Computed values

HSE06+D3(BJ) predicts that NbS3-I (P-1) has a calculated largest gap near E_F of 0.990 eV and a calculated occupied-unoccupied gap of 0.990 eV. When it is measured, the band gap is 1.0 eV (photoconduction edge).

LDA gives O substituting for F (site 2 of 6) in BaRh2F12 (P-1) (1 in 24) (remark: doubtful: the moment doesn't fit the electron count, so bands are partly filled on this k-mesh) a total magnetization of the cell of 8.817 μB and a largest local spin magnetic moment μ_spin of 1.137 μB.

r2SCAN gives Ba2SnIn (Cm) a calculated band-gap energy of 0.0 eV.

PBEsol predicts that Mn11FePt4Pd2Ni2 (I4mm) (remark: doubtful) has a density of states N(E) averaged over approximately E_F ± 0.4 eV of 0.808 states/eV per atom, an electron spin polarization in an energy window around E_F of -10.23 % and a largest local spin magnetic moment μ_spin of 3.810 μB.

HSE03 gives Mo7Cr (R-3m) a density of states N(E) averaged over approximately E_F ± 0.4 eV of 0.530 states/eV per atom.

PBEsol+D3(BJ) predicts that a (0001)-oriented MgCu2Zn4 surface (R-3m) (6.2 Å slab) has a workfunction of 4.3 eV.

PBEsol gives a (100)-oriented Mn2Fe3Ni2 surface (C2/m) (14.8 Å slab) (remark: not the ground state; doubtful) a density of states N(E) averaged over approximately E_F ± 0.2 eV of 1.374 states/eV per atom, an electron spin polarization in an energy window around E_F of -10.46 % and a largest local spin magnetic moment μ_spin of 2.530 μB.

r2SCAN gives a (10-10)-oriented Pd6Ge2S surface (P-62m) (17.9 Å slab) a workfunction of 4.7 eV.

r2SCAN gives Y2IrSi (Amm2) an a-axis length of 3.937 Å, a unit-cell parameter b of 4.200 Å, a lattice constant c of 10.64 Å, a crystal density of 7.517 g/cc, an average nearest-neighbor distance of 2.722 Å and a shortest interatomic distance of 2.466 Å.

PBE0 gives BaAu2GeTe4 (I222) a calculated occupied-unoccupied gap of 1.038 eV.

HSE06 predicts that Rb_Ba (12-fold site) in Ba3SrTa2O9 (P-3m1) (x_Rb = 11.1%) has a calculated largest gap near E_F of 4.400 eV, a calculated occupied-unoccupied gap of 0.043 eV, a total magnetization of the cell of 1 μB and a largest local spin magnetic moment μ_spin of 0.120 μB.

r2SCAN predicts that Sb_Sn (site 5 of 5) in Sn5Ge4Si (Cm) (x_Sb = 10%) has a density of states N(E) averaged over approximately E_F ± 0.4 eV of 0.238 states/eV per atom.

LDA predicts that a (10-10)-oriented MnNi3Ga2 surface (P-3m1) (3.5 Å slab) has a workfunction of 4.7 eV.

TM gives Ga_Si (next to 10 Ni) in CoNi7Si2Ge2 (Pm) (on 1 of 4 sublattice sites) a density of states N(E) averaged over approximately E_F ± 0.4 eV of 0.489 states/eV per atom.

PBEsol predicts that the (110) surface of Mn5Fe2Ni3 (Cmmm) (4.6 Å film) (remark: doubtful) has a calculated band-gap energy of 0.0 eV.

PET-OMat-S (machine-learned potential) gives Si_Ga (site 2 of 3) in Sr2Ga3Al (P-6m2) (on 1 of 12 sublattice sites) a substitution energy E_sub of -0.1 eV.

HSE06 predicts that v_Ta× in Ta2RhC (R-3m) (28-atom supercell, referenced to the pure elements) (remark: doubtful: it includes the strain energy of another functional's geometry) has a defect formation enthalpy ΔH_f of 4.0 eV.

r2SCAN gives F_i× in NaFeAlH6 (P312) (72-atom simulation cell) a largest host-atom relaxation distance of 0.371 Å.

r2SCAN gives a (10-10)-oriented Mg4Rh2PtAu surface (R-3m) (5.1 Å slab) an average nearest-neighbor distance of 2.611 Å, a slab thickness between the outermost nuclei of 3.958 Å and a shortest interatomic distance of 2.553 Å.

r2SCAN gives a (001)-oriented HfTa5Mo6 surface (Immm) (6.8 Å slab) a surface formation energy of 2.9 J m⁻².

optB88-vdW gives the (110) surface of TiSnS2Se2 (Imm2) (15.3 Å film) an electron affinity (EA) of 5.6 eV.

HSE12s predicts that S_P in Ti8C3P2N3 (P-3m1) (x_S = 25%) has a density of states N(E) averaged over approximately E_F ± 0.4 eV of 0.236 states/eV per atom.

r2SCAN gives Zn_Ga in TlGaO2 (C2/m) (on 1 of 6 sublattice sites) an a-axis length of 10.44 Å, a unit-cell parameter b of 3.485 Å, a lattice constant c of 7.611 Å, a ⟨d⟩ from the doped site to its 5 NNs of 2.050 Å and a per-atom volume change ΔV/V_0 of -6.571 %.

r2SCAN+rVV10 gives Cu_Ti in L12 TiAl3 (on 1 of 8 sublattice sites) a density of states N(E) averaged over approximately E_F ± 0.4 eV of 0.453 states/eV per atom.